When FrY(CO3)2 in C2/c is calculated with r2SCAN meta-GGA, the atomic volume is 14.6 Å^3/atom. We ran r2SCAN meta-GGA on TbZnSn2 in #129 and found that its atomic volume is 23.2 Å^3/atom. When Tl5Np2Cl12 in P1 is calculated with r2SCAN+U, the atomic volume is 35.7 Å^3/atom. We ran r2SCAN meta-GGA on MgNb5Rh6 in P2/m and found that its atomic volume is 15.6 Å^3/atom. When MnTa3Se8 in #44 is calculated with r2SCAN+rVV10, the atomic volume is 21.8 Å^3/atom. We ran r2SCAN meta-GGA on ZrTi2Rh in Immm and found that its atomic volume is 17.3 Å^3/atom. We ran r2SCAN meta-GGA on Mg3ZnIn2 in #123 and found that its atomic volume is 21.0 Å^3/atom. We ran r2SCAN meta-GGA on MgPdIn3 in P21/c and found that its atomic volume is 21.1 Å^3/atom. When YHfRh in #12 is calculated with r2SCAN meta-GGA, the atomic volume is 22.4 Å^3/atom. When Tl6PuBr8 in P-31m is calculated with r2SCAN+U, the atomic volume is 36.1 Å^3/atom. In experiments on LaAuSb2 (P4/nmm), the volume is 25.66 Å³/atom (diffraction). When LaAuSb2 in #139 is calculated with r2SCAN+rVV10, the atomic volume is 26.1 Å^3/atom. When SrLa2SnO in #123 is calculated with r2SCAN+rVV10, the atomic volume is 25.9 Å^3/atom. When Pu3TeBr7 in #156 is calculated with r2SCAN+rVV10, the atomic volume is 37.2 Å^3/atom. We ran r2SCAN+rVV10 on Rb7O2Cl3 in #139 and found that its atomic volume is 32.2 Å^3/atom. When Sr2Pd2Ge in Fdd2 is calculated with r2SCAN meta-GGA, the atomic volume is 23.9 Å^3/atom. We ran r2SCAN meta-GGA on Sr2ZnNpO6 in #12 and found that its atomic volume is 13.7 Å^3/atom. Experimentally, Na4SnO4 (P-1) has a volume of 15.05 Å³/atom (293 K, diffraction). When Na4SnO4 in #2 is calculated with r2SCAN meta-GGA, the atomic volume is 14.8 Å^3/atom. We ran r2SCAN meta-GGA on MnNp3S6 in #36 and found that its atomic volume is 23.9 Å^3/atom. We ran r2SCAN meta-GGA on CrPt8Ga2 in C2/m and found that its atomic volume is 15.0 Å^3/atom. We ran r2SCAN meta-GGA on TiIn3 in #139 and found that its atomic volume is 21.0 Å^3/atom. When Rb2PuSnTe4 in #10 is calculated with r2SCAN+rVV10, the atomic volume is 37.8 Å^3/atom. We ran r2SCAN meta-GGA on La3Mg4Ni4 in #71 and found that its atomic volume is 21.0 Å^3/atom. When NiRh6Ir5 in Cmmm is calculated with r2SCAN meta-GGA, the atomic volume is 13.7 Å^3/atom. We ran r2SCAN+U on TlYPuCl6 in #163 and found that its atomic volume is 33.6 Å^3/atom. When La4Ni2Ag5 in #10 is calculated with r2SCAN meta-GGA, the atomic volume is 23.8 Å^3/atom. We ran r2SCAN+U on CuMnFe4O8 in #216 and found that its atomic volume is 10.9 Å^3/atom. When GdZnInTe3 in Cmcm is calculated with r2SCAN+rVV10, the atomic volume is 31.2 Å^3/atom. When C14H26N2O10 in #1 is calculated with r2SCAN+rVV10, the atomic volume is 8.0 Å^3/atom. We ran r2SCAN meta-GGA on Ca2LaMg in #99 and found that its atomic volume is 37.2 Å^3/atom. When Y2At3 in #12 is calculated with r2SCAN+rVV10, the atomic volume is 41.2 Å^3/atom. When Co2Pd6Cu in #69 is calculated with r2SCAN meta-GGA, the atomic volume is 13.9 Å^3/atom. When Rb3Ac3PuS8 in R-3m is calculated with r2SCAN+rVV10, the atomic volume is 33.5 Å^3/atom.